Within WC, Ca4Au (Pm-3m) (lattice parameters set to Ca4Ni values) is found to have a mean density of states in a window of roughly ±0.2 eV centred on EF of 1.008 states/eV per atom.

Within HSE06, NaYS2 (sodium yttrium sulfide) (P-3m1) is found to have a cell volume per atom of 23.1 Å3/atom. In experiments on NaYS2 (R-3m), the volume is 22.49 Å³/atom (302 K, diffraction).

Within PBEsol, Zr2Se (P-3m1) (lattice parameters set to Zr2S values) is found to have a mean density of states in a window of roughly ±0.2 eV centred on EF of 0.457 states/eV per atom and an average vF of 3.598 10⁵ m/s.

TiMoSi (Fmmm) (lattice parameters set to ZrMoSi values) was studied in optB88-vdW, where its calculated electronic band gap equals 0.00 eV.

HfTiPt2W2 (Imm2) was studied in HSE03 (remark: without LO-TO splitting), where its highest Γ-point phonon frequency equals 257 1/cm.

Within r2SCAN, Hg2Cd3S4Se (R3m) (+2% biaxial strain in the (0001) plane) is found to have a calculated Eg (direct) of 0.285 eV.

Within r2SCAN, Pd2CuSn4 (R-3m) (-1.6% (10-10) biaxial strain) (remark: without LO-TO splitting) is found to have a highest Γ-point phonon frequency of 230 1/cm.

Within PET-OMAD-S (machine-learned potential), As4Te3 (R-3m) is found to have a formation enthalpy of 0.01 eV/atom.

In2GaAlP4 (Pm) was studied in SCAN+rVV10, where its cell volume per atom equals 22.7 Å3/atom.

Within r2SCAN, ScZrP2 (R-3m) is found to have a bulk resistivity × MFP, basal plane of 12.71 10⁻¹⁶ Ω m² and a ρλ along the c-axis of 13.90 10⁻¹⁶ Ω m².

Within PBEsol, Y2RuPtZn (Imm2) is found to have a bulk elastic modulus of 120 GPa.

ZrVI6 (P-31m) (at 2 GPa) was studied in PET-OMat-S+D3(BJ) (machine-learned potential) (remark: not the ground state), where its cell volume per atom equals 32.1 Å3/atom.

hexagonal gallium telluride (uniaxially strained by -2.4% along [1-100]) was studied in r2SCAN+D3(BJ), where its cell volume per atom equals 30.0 Å3/atom. When unstrained GaTe (C2/m) is measured, the volume is 29.94 Å³/atom (diffraction).

Mg2PtZn (P4/mmm) was studied in PBEsol, where its orientationally averaged ρλ figure of merit equals 9.360 10⁻¹⁶ Ω m², its bulk resistivity × MFP, basal plane equals 9.157 10⁻¹⁶ Ω m², its ρλ along the c-axis equals 9.794 10⁻¹⁶ Ω m², its Poisson's ratio (Voigt–Reuss–Hill average) equals 0.343, its longitudinal sound velocity vl (polycrystalline) equals 4.145 km/s and its S-wave velocity of the polycrystalline material equals 2.028 km/s.

Within PBEsol, Sr2Cu2TiSe5 (C2/m) is found to have a bulk elastic modulus of 54 GPa.

Within r2SCAN+D3(BJ), Sn4TiS4Se6 (P3m1) (+1.5% (0001) biaxial strain) is found to have a strain energy Es of 4.833 meV per atom and a half-trace of the in-plane stress tensor (compression negative) of 2.077 GPa.